chalcopyrite zinc germanium arsenide was studied in OFR2, where its elastic stiffness constant C33 equals 103 GPa, its elastic stiffness constant C44 equals 55.2 GPa and its elastic stiffness constant C66 equals 54.3 GPa.
Within MS2, L12 scandium trialuminide is found to have an elastic stiffness constant C33 of 193 GPa, an elastic stiffness constant C44 of 69.8 GPa and an elastic stiffness constant C66 of 69.8 GPa.
Within revPBE, scheelite-type barium tungstate is found to have an elastic stiffness constant C33 of 67.2 GPa, an elastic stiffness constant C44 of 21.6 GPa and an elastic stiffness constant C66 of 22.9 GPa.
Within r²SCAN+D3, hexagonal BaV6O11 (P63/mmc) is found to have an elastic stiffness constant C33 of 301 GPa, an elastic stiffness constant C44 of 99.2 GPa and an elastic stiffness constant C66 of 91.2 GPa.
As measured, TmTe (Fm-3m) has a C44 of 18.6 GPa (single crystal, 300 K). rock-salt TmTe (Fm-3m) (4f electrons in the valence) was studied in PBE+U, where its elastic stiffness constant C33 equals 89.6 GPa, its elastic stiffness constant C44 equals 18.6 GPa and its elastic stiffness constant C66 equals 18.6 GPa.
Within HSEsol, YCrO4 (I41/amd) is found to have an elastic stiffness constant C33 of 348 GPa, an elastic stiffness constant C44 of 53.7 GPa and an elastic stiffness constant C66 of 17.2 GPa.
Within HSE06, Ta4AlC3 MAX phase is found to have an elastic stiffness constant C33 of 458 GPa, an elastic stiffness constant C44 of 148 GPa and an elastic stiffness constant C66 of 178 GPa.
Within r2SCAN, orthorhombic BaV2O6·H2O (P212121) is found to have an elastic stiffness constant C33 of 33.5 GPa, an elastic stiffness constant C44 of 15.4 GPa and an elastic stiffness constant C66 of 27.2 GPa.
Within revPBE+D3, C14 Laves phase TiCr2 is found to have an elastic stiffness constant C33 of 321 GPa, an elastic stiffness constant C44 of 64.6 GPa and an elastic stiffness constant C66 of 98.8 GPa.
chalcopyrite copper gallium selenide was studied in PBE0, where its elastic stiffness constant C33 equals 93.9 GPa, its elastic stiffness constant C44 equals 43.1 GPa and its elastic stiffness constant C66 equals 42.8 GPa.
Measurements on Sn (Fd-3m) find a C44 of 36.2 GPa (inelastic neutron scattering). Within revPBE, alpha-tin (Fd-3m) is found to have an elastic stiffness constant C33 of 52.2 GPa, an elastic stiffness constant C44 of 25.5 GPa and an elastic stiffness constant C66 of 25.5 GPa.
Within r²SCAN+D3, orthorhombic TiOCl (titanium(III) oxychloride) (Pmmn) is found to have an elastic stiffness constant C33 of 33.7 GPa, an elastic stiffness constant C44 of 13.3 GPa and an elastic stiffness constant C66 of 50.6 GPa.
AlB2-type TaB2 (P6/mmm) was studied in MS2, where its elastic stiffness constant C33 equals 416 GPa, its elastic stiffness constant C44 equals 225 GPa and its elastic stiffness constant C66 equals 258 GPa.
As measured, Al2O3 (R-3c) has a C33 of 497 GPa (sapphire, 293 K), a C44 of 147.39 GPa (trigonal, single crystal, 300 K) and a C66 of 167 GPa (trigonal, single crystal). Within LAK, α-Al2O3 (R-3c) is found to have an elastic stiffness constant C33 of 517 GPa, an elastic stiffness constant C44 of 154 GPa and an elastic stiffness constant C66 of 174 GPa.
As measured, NaCl (Fm-3m) has a C44 of 12.75 GPa and a C66 of 12.8 GPa (single crystal). Within r²SCAN+D4, rock-salt NaCl (Fm-3m) is found to have an elastic stiffness constant C33 of 61.7 GPa, an elastic stiffness constant C44 of 13.8 GPa and an elastic stiffness constant C66 of 13.8 GPa.
When Pt (Fm-3m) is measured, the C44 is 76 GPa (fcc). face-centered cubic platinum was studied in RPBE, where its elastic stiffness constant C33 equals 284 GPa, its elastic stiffness constant C44 equals 52.4 GPa and its elastic stiffness constant C66 equals 52.4 GPa.
SrGeO3 (Pm-3m) was studied in MS2, where its elastic stiffness constant C33 equals 311 GPa, its elastic stiffness constant C44 equals 159 GPa and its elastic stiffness constant C66 equals 159 GPa.
cubic CaB6 (calcium hexaboride) (Pm-3m) was studied in r²SCAN0, where its elastic stiffness constant C33 equals 471 GPa, its elastic stiffness constant C44 equals 48.5 GPa and its elastic stiffness constant C66 equals 48.5 GPa.
Within revTPSS, monticellite (calcium magnesium orthosilicate) is found to have an elastic stiffness constant C33 of 219 GPa, an elastic stiffness constant C44 of 60.7 GPa and an elastic stiffness constant C66 of 48.7 GPa.
Measurements on NiO (Fm-3m) find a C44 of 105 GPa. Within rVV10, NiO (Fm-3m) is found to have an elastic stiffness constant C33 of 337 GPa, an elastic stiffness constant C44 of 61.1 GPa and an elastic stiffness constant C66 of 61.1 GPa.
In the lab, MnF2 (P42/mnm) shows a C33 of 169.1 GPa (single crystal, 200 K, ultrasonic velocity), a C44 of 30.9 GPa (295 K, average of earlier room-temperature measurements) and a C66 of 69.7 GPa (295 K, average of earlier room-temperature measurements). rutile-type manganese difluoride was studied in B3LYP, where its elastic stiffness constant C33 equals 163 GPa, its elastic stiffness constant C44 equals 29.6 GPa and its elastic stiffness constant C66 equals 67.9 GPa.
As measured, HgIn2Te4 (I-42m) has a C33 of 44.7 GPa (defect stannite, single crystal, ultrasonic pulse superposition), a C44 of 21.4 GPa (defect stannite, single crystal, 77 K, ultrasonic) and a C66 of 24.1 GPa (defect stannite, single crystal, 77 K or room temperature, ultrasonic pulse superposition). Within BEEF-vdW, defect stannite HgIn2Te4 is found to have an elastic stiffness constant C33 of 29.1 GPa, an elastic stiffness constant C44 of 14.6 GPa and an elastic stiffness constant C66 of 21.1 GPa.
Within optB88-vdW, FeV2O4 (Fd-3m) is found to have an elastic stiffness constant C33 of 229 GPa, an elastic stiffness constant C44 of 51.8 GPa and an elastic stiffness constant C66 of 51.8 GPa.
In the lab, PbSe (Fm-3m) shows a C44 of 15.9 GPa (rock salt, 298 K). clausthalite (lead(II) selenide) was studied in r2SCAN, where its elastic stiffness constant C33 equals 128 GPa, its elastic stiffness constant C44 equals 18.3 GPa and its elastic stiffness constant C66 equals 18.3 GPa.